Computed values

galaxite (MnAl2O4) by AM05 => cell volume per atom 10 Å³/atom
Sr2Bi2O5 (space group Pnma, orthorhombic), r2SCAN-optimized structure by PBE0 => calculated E_g (direct) 3.96 eV
KSb (space group P21/c) by MS2 => cell volume per atom 38 Å³/atom [measured: volume 37.95 Å³/atom (diffraction)]
CeSi (space group Pnma) by revPBE => net magnetic moment μ 0.5 Bohr magnetons per atom [measured: saturation moment per atom 0.875 μB (orthorhombic FeB-type, single crystal)]